First-principles data

1. AuInTe2 (space group P-4m2): DFT (r2SCAN) bulk modulus 48 GPa
2. PdXe35 (space group P-6m2), (21-30) surface: r2SCAN+rVV10 γ<sub>surf</sub> 0.1 J m-2
3. CaCu2S2 (space group P-3m1), (01-13) surface: r2SCAN+rVV10 γ<sub>surf</sub> 0.7 J m-2
4. La<sub>5</sub>Nd<sub>3</sub>O<sub>12</sub> (space group P3m1), N-on-O substitution: r2SCAN, against HSE06's band edges (remark: 4f levels left out) depth of the donor charge transition level from the CBM 3.49 eV, E<sub>A</sub> − E<sub>V</sub> 2.28 eV, depth of the deepest energy level introduced by nitrogen 2.28 eV
5. cubic spinel zinc orthogermanate, interstitial H: a hydrogen-like model (on r2SCAN's band mass) (remark: a hydrogen-like estimate) interstitial H donor level below the CBM (DD-RSH-CAM) 0.03 eV, deepest defect level from the nearest band edge (DD-RSH-CAM) 0.03 eV
6. Zr<sub>3</sub>O<sub>4</sub> (space group I-4m2): DFT (r2SCAN) computed energy gap 0.0 eV
7. Ti<sub>12</sub>AgC<sub>8</sub>O<sub>8</sub> (space group R-3m), (0001) surface, slab: large: DFT (r2SCAN) ΔE_F* (r2SCAN) 0.44 eV
8. Rh<sub>5</sub>InAs<sub>2</sub> (space group Pbam): r2SCAN+rVV10 magnetization M 0.0 Bohr magnetons per atom
9. InSn<sub>3</sub> (space group P-4m2): DFT-PBEsol magnetization M 0.0 Bohr magnetons per atom
10. Hf24Si7PoO64 (space group C2): DFT (r2SCAN) cell volume per atom 11 Å³/atom
11. LaCuBi<sub>2</sub> (space group P4/nmm): r2SCAN+rVV10 formation energy from the elements -0.7 eV per atom
12. ZrGe7O16 (space group I-4), (100) surface: DFT (r2SCAN) γ<sub>surf</sub> 1.1 J m-2
13. CsCuSiS<sub>3</sub> (space group C2/m): r2SCAN+rVV10 area-weighted mean surface energy from the Wulff construction 0.24 J m-2, fraction of the Wulff shape covered by the predominant {hkl} family 51 %, flatness of the equilibrium crystal shape 1.01, elongation ratio of the Wulff shape 2.48, sphericity of the equilibrium crystal shape 0.81, E<sub>f</sub> of a 5 nm nanoparticle -0.866 eV per atom
14. Rb<sub>2</sub>Ba<sub>22</sub>Si<sub>8</sub>O<sub>39</sub> (space group P4/m), O self-interstitial: DFT (r2SCAN) (remark: may include the filling of a band) interstitial oxygen binding energy 0.56 eV
15. Ga8SbAs7 (space group R3m): DFT (r2SCAN) formation energy from the elements -0.4 eV per atom
16. La<sub>8</sub>Sc<sub>8</sub>SbAsSe<sub>12</sub>S<sub>8</sub>Br<sub>2</sub> (space group P1): DFT (r2SCAN) bulk modulus 68 GPa
17. LiCa<sub>3</sub>Zn(PO<sub>4</sub>)<sub>3</sub> (space group Cc): hybrid DFT (HSE06) computed energy gap 6.5 eV
18. Li<sub>10</sub>Lu<sub>10</sub>O<sub>19</sub> (space group Imm2): DFT (r2SCAN) clamped-ion permittivity ε<sub>∞</sub> computed with the r2SCAN functional 4.19
19. W<sub>2</sub>Sb<sub>2</sub>O<sub>11</sub> (space group R32): r2SCAN+D4 magnetization M 0.0 Bohr magnetons per atom
20. lithium permanganate (LiMnO<sub>4</sub>) (space group C2/m): hybrid DFT (HSE06) computed minimum direct band gap 2.81 eV
21. Be<sub>2</sub>GaAlSbAsTe<sub>2</sub> (space group R3m), antisite Be on the Ga sublattice: a hydrogen-like model (on r2SCAN+rVV10's band mass) (remark: a hydrogen-like estimate) E<sub>A</sub> − E<sub>V</sub> 0.05 eV, deepest defect level measured from the nearest band edge 0.05 eV
22. Cu<sub>2</sub>Ga<sub>2</sub>W<sub>3</sub>MoO<sub>16</sub> (space group P1): hybrid DFT (HSE06) formation energy from the elements -1.8 eV per atom
23. Zr<sub>5</sub>TiMo<sub>12</sub>O<sub>47</sub>Se (space group P1): r2SCAN+rVV10 crystallographic density D<sub>x</sub> 4.02 g/cm3, energy relative to competing phases 57 meV/atom, cohesive energy (E<sub>coh</sub>) 6.15 eV per atom
24. dibismuth triselenide (Bi<sub>2</sub>Se<sub>3</sub>) (space group Pmmn): r2SCAN+rVV10 bulk modulus 34 GPa [expt.: Bi2Se3 (rhombohedral tetradymite, R-3m): bulk modulus 53 GPa (300 K, high-pressure powder XRD)]
25. Y2Zr2N3 (space group C2/m), neutral N vacancy, N-rich: DFT (r2SCAN) defect formation energy 4.5 eV
26. Ag11Cu4Ta4SbTe20 (space group P-4): r2SCAN+rVV10 cell volume per atom 30 Å³/atom
27. Pb2TeO6 (space group P312): DFT (r2SCAN) magnetization M 0.0 Bohr magnetons per atom
28. Cd<sub>2</sub>GeSiAs<sub>4</sub> (space group I-42m): DFT (r2SCAN) cell volume per atom 25 Å³/atom
29. LiPb<sub>3</sub>SiS<sub>4</sub>Br<sub>3</sub> (space group P6<sub>3</sub>): hybrid DFT (HSE06) formation energy from the elements -0.9 eV per atom
30. WSi<sub>2</sub>N<sub>4</sub> (space group R3m): hybrid DFT (HSE06) computed energy gap 3.0 eV
31. Fe<sub>3</sub>B<sub>4</sub> (space group Immm), (112) surface: DFT (r2SCAN) WF 4.9 eV
32. Na<sub>8</sub>Mg<sub>9</sub>Al<sub>6</sub>SiP<sub>16</sub> (space group P1): the study of doping limits (r2SCAN, against HSE06's band edges) n-type doping limit below the CBM 0.89 eV, VBM-referenced Fermi energy at the hole-doping limit 0.86 eV, min(n-type doping limit below CBM, p-type doping limit above VBM) 0.86 eV